First-principles data

Q: What does WC give for hexagonal LaIr3Si2 (P6/mmm, hexagonal)?
A: The DOS near EF (about ±0.2 eV) is 0.318 states/eV per atom.

Q: What does AM05 give for orthorhombic WC (Cmcm, orthorhombic) (-3.6% uniaxial strain along [100])?
A: The DOS near EF (about ±0.2 eV) is 0.406 states/eV per atom and the average electron speed at the Fermi level is 7.508 10⁵ m/s.

Task: estimate the PBEsol result for a 2D sheet of Bi2Te2Se (-2% biaxial strain in its plane).
Answer: strain energy 6.440 meV per atom and average in-plane stress (tensile positive) -1.682 N/m

Task: estimate the PBEsol result for rhombohedral NiRu (R-3m, rhombohedral).
Answer: average volume per atom 12.0 Å^3/atom

Task: estimate the PBE result for orthorhombic KLaSn2O6 (Amm2, orthorhombic) (+2% biaxial strain in the (010) plane).
Answer: calculated Eg (direct) 1.318 eV

Task: estimate the PBE result for ZrTi3N4 (Cmmm) (-1.6% biaxial strain in the (001) plane).
Answer: DOS near EF (about ±0.2 eV) 0.408 states/eV per atom, strain energy 9.318 meV per atom and avg. in-plane stress (+ = tension) -9.146 GPa

Q: What does PBEsol give for orthorhombic Nb2S5 (Pbam, orthorhombic)?
A: The electron effective mass is 0.39 mₑ.

Task: estimate the PBE result for Ir.
Answer: C44 259.2 GPa
Experimentally, it has a C44 of 270 GPa (0 K).

Task: estimate the PBE result for LiCaAgAl (F-43m).
Answer: average volume per atom 20.2 Å^3/atom

Q: What does PBEsol give for orthorhombic ordered Sn0.5Si0.5O2 (Cmmm, orthorhombic) (remark: without LO-TO splitting)?
A: The highest phonon wavenumber at q = 0 (without LO–TO splitting) is 826 1/cm.

Task: estimate the PBE result for hexagonal InPGe (P6_3/mmc, hexagonal) (remark: doubtful: it relaxed to a cell whose proportions differ from the given one's by over 8%).
Answer: average volume per atom 23.2 Å^3/atom

Q: What does MACE-MPA-0 (machine-learned potential) give for cubic Sr2HfGeO6 (Fm-3m, cubic)?
A: The average volume per atom is 12.6 Å^3/atom.

Task: estimate the PBE result for orthorhombic ordered Sc0.75In0.25N (Pmmm, orthorhombic) (+3% shear strain between [100] and [010]).
Answer: strain energy 4.948 meV per atom and shear stress 4.434 GPa

Task: estimate the PET-OMat-S (machine-learned potential) result for Fe2Co3Ni3 (Pmmm) (remark: without LO-TO splitting).
Answer: highest phonon wavenumber at q = 0 (without LO–TO splitting) 276 1/cm

Task: estimate the PBEsol result for rhombohedral Mo3Fe3In2 (R-3m, rhombohedral).
Answer: formation energy per atom 0.31 eV/atom

Q: What does r2SCAN give for tetragonal Pb3Ti2SnO9 (P4/mmm, tetragonal) (remark: doubtful)?
A: The hole effective mass (harmonic mean over directions) is 0.510 mₑ.

Task: estimate the PBE result for tetragonal La2YAlO6 (P4/mmm, tetragonal).
Answer: formation energy per atom -3.06 eV/atom

Task: estimate the PBE result for monoclinic Hf4PtSi3 (Pm, monoclinic) (+3% biaxial strain in the (001) plane).
Answer: unit cell dimension a 5.473 Å, lattice constant b 3.925 Å, length of lattice vector c 6.872 Å, calculated density 11.17 g cm⁻³, mean nearest-neighbor separation 2.651 Å and smallest first-neighbour distance of hafnium 2.752 Å

Task: estimate the PBEsol result for HgZn3Se2Te2 (Pm).
Answer: average volume per atom 26.5 Å^3/atom

Q: What does PBE give for orthorhombic Pb3GeSn2 (Imm2, orthorhombic) (+1.5% biaxial strain in the (010) plane)?
A: The DOS near EF (about ±0.2 eV) is 0.213 states/eV per atom, the strain energy is 3.249 meV per atom and the avg. in-plane stress (+ = tension) is 0.878 GPa.

Q: What does MACE-MPA-0 (machine-learned potential) give for orthorhombic ordered Si0.5Ge0.5 (Ama2, orthorhombic) (+4.5% shear strain between [001] and [010]) (remark: without LO-TO splitting)?
A: The highest phonon wavenumber at q = 0 (without LO–TO splitting) is 404 1/cm.
As measured, Si0.5Ge0.5 (diamond-type random alloy, Fd-3m) has a highest zone-centre phonon of 490 cm⁻¹ (film, 300 K, Raman scattering).

Q: What does PET-MAD-S 1.6 (machine-learned potential) give for trigonal Pb2MgSe2Te (P-3m1, trigonal)?
A: The average volume per atom is 28.1 Å^3/atom.

Task: estimate the PBEsol result for Hf3ZrO8 (Cmmm) (remark: doubtful).
Answer: electron effective mass 0.88 mₑ

Q: What does PBE give for wurtzite CdS (P63mc)?
A: The unit cell dimension a is 4.197 Å, the length of lattice vector c is 6.830 Å, the calculated density is 4.606 g cm⁻³, the mean nearest-neighbor separation is 2.565 Å and the d_min(Cd–any atom) is 2.565 Å.
When it is measured, a = 4.137 Å (hexagonal) and the density is 4.87 g/cm³.